{"compound": "8H-ZnS", "system": "+3% strain applied along the [0001] axis", "experiment": "unstrained ZnS (8-layer polytype, P63mc): volume 19.71 Å³/atom (diffraction)", "method": "r²SCAN", "volume [Å³/atom]": 19.9}